Computed values

According to r2SCAN+rVV10, InTe (No. 187) has an average volume per atom of 35.8 A^3/atom. Experimentally, InTe (Fm-3m) has a volume of 29.22 Å³/atom (diffraction).

According to r2SCAN+rVV10, (HCl)(PF5)7 (Amm2) has an average volume per atom of 13.5 A^3/atom.